Computed values

Pd10CdGaAs2 (Pmmm, #47), under biaxial strain of +1% in the (100) plane by PBEsol -> average volume per atom 16 Å³/atom
Fe3B (I-42m, #121), under biaxial strain of +3% in the (001) plane by PBEsol -> average volume per atom 10 Å³/atom
Pd4AuCuSn4 (Pm, #6), uniaxially strained by +3.6% along [010] by PBEsol -> average volume per atom 19 Å³/atom
GaAl5P5N (P3m1, #156) by PET-OMat-S (machine-learned potential) -> average volume per atom 19 Å³/atom
ZrV2S4 (Cm, #8) by PBEsol -> average volume per atom 17 Å³/atom
TaSn2S2Se4 (Cm, #8) by r2SCAN+D3(BJ) -> average volume per atom 25 Å³/atom
Ge3Sn4C5 (P3m1, #156) by PET-OMat-S (machine-learned potential) -> average volume per atom 17 Å³/atom
XeF4 (I4/m, #87), 8 GPa by HSE06+D3 -> average volume per atom 13 Å³/atom
BI3 (P6_3/m, #176), 8 GPa by rev-vdW-DF2 -> average volume per atom 27 Å³/atom; vs experimental value: BI3 (P63/m) at ambient pressure: volume 38.96 Å³/atom (diffraction)
full-Heusler TiFe2Ge (Fm-3m) by HSE06 -> average volume per atom 12 Å³/atom
Ruddlesden–Popper Sr4Cr3O10 by PBEsol (remark: not the ground state) -> average volume per atom 12 Å³/atom
Pd5Ni2Sb (I4/mmm, #139) by r2SCAN (remark: doubtful) -> average volume per atom 15 Å³/atom
FeMnCo2Pt8 (P-31m) by r2SCAN -> average volume per atom 14 Å³/atom
hcp Cd (P6_3/mmc, #194), 3 GPa by PET-OMAD-S (machine-learned potential) -> average volume per atom 20 Å³/atom; vs experimental value: Cd (P63/mmc) at ambient pressure: volume 21.59 Å³/atom (diffraction)
Rb2AgNiF6 (Fm-3m) by MACE-MPA-0 (machine-learned potential) -> average volume per atom 16 Å³/atom
ordered HgSe0.8Te0.2 (P3m1, #156), uniaxially strained by -1% along [0001] by BEEF-vdW -> average volume per atom 33 Å³/atom
Ru7Ir (P4/mmm) by r2SCAN (remark: doubtful) -> average volume per atom 14 Å³/atom
B6As5Sb (Cm, #8) by r2SCAN -> average volume per atom 14 Å³/atom
ordered Mg0.25Cd0.75Te0.25Se0.75 (R3m, #160) by MACE-MPA-0 (machine-learned potential) -> average volume per atom 31 Å³/atom
CS14 (R-3m), at 1.5 GPa by PET-OMat-S+D3(BJ) (machine-learned potential) -> average volume per atom 23 Å³/atom; vs experimental value: CS14 (R-3m) at ambient pressure: volume 25.30 Å³/atom (diffraction)
Ta4MoFe3 (I4/mmm, #139) by PBEsol -> average volume per atom 14 Å³/atom
C5H10N2O7P2 (P-1, #2), 6 GPa by rVV10 -> average volume per atom 8 Å³/atom; vs experimental value: C5H10N2O7P2 (P-1) at ambient pressure: volume 9.14 Å³/atom (298 K, diffraction)
WGeO4 (Pnna), -2% biaxial strain in the (001) plane by r2SCAN -> average volume per atom 13 Å³/atom
BaGd2Se3 (C2/m), -0.8% biaxial strain in the (100) plane by HSE06 -> average volume per atom 28 Å³/atom
CaPt2AlGa (P4/nmm, #129) by MS-B86bl -> average volume per atom 19 Å³/atom
Au3InBi (P3m1) by OFR2 -> average volume per atom 23 Å³/atom
Sn9Si7 (P3m1), -1.5% biaxial strain in the (0001) plane by r2SCAN -> average volume per atom 27 Å³/atom
FeCo4Ni4 (I4/mmm, #139) by EAM (force field) -> average volume per atom 11 Å³/atom
Ba2LuWO6 (P4/mmm, #123), uniaxially strained by -2% along [100] by PBEsol -> average volume per atom 14 Å³/atom
Pt5Cu2Al7 (Cmmm, #65) by r2SCAN -> average volume per atom 14 Å³/atom
CaSc2O4 (Pnma, #62), uniaxially strained by +1.5% along [010] by PET-OMAD-S (machine-learned potential) -> average volume per atom 12 Å³/atom; vs experimental value: unstrained CaSc2O4 (Pnma): volume 11.80 Å³/atom (diffraction)
YbPt5 (P6/mmm, #191), uniaxially strained by +0.8% along [0001] by PBEsol -> average volume per atom 18 Å³/atom